According to DFT-LDA, Al₂BiLaO₆ [I4̄2m, #121] has an average volume per atom of 11 Å³/atom.
At the PET-OMat-S (machine-learned potential) level, GeSi₃ [P4̄m2, #115] (under biaxial strain of -1.5% in the (001) plane) shows an average volume per atom of 21 Å³/atom.
According to RPBE, Al₂NP [P4̄m2, #115] has an average volume per atom of 15 Å³/atom.
At the DFT (PBEsol) level, rock-salt CTa shows an average volume per atom of 11 Å³/atom. Measurements on it find a volume of 11.04 Å³/atom (diffraction).
According to DFT (PBEsol), zinc-blende InSb [F4̄3m, #216] has an average volume per atom of 35 Å³/atom. Measurements on it find a volume of 34.12 Å³/atom (diffraction).
At the DFT (PBEsol) level, NiPtSi [P6₃/mmc, #194] (under 10 GPa pressure) shows an average volume per atom of 12 Å³/atom.
At the DFT (PBEsol) level, Ba₃N₄O₉Si₆ [P3, #143] (under biaxial strain of -1.5% in the (0001) plane) shows an average volume per atom of 14 Å³/atom.
At the MACE-MPA-0 (machine-learned potential) level, PbSiCSn [P3m1] shows an average volume per atom of 20 Å³/atom.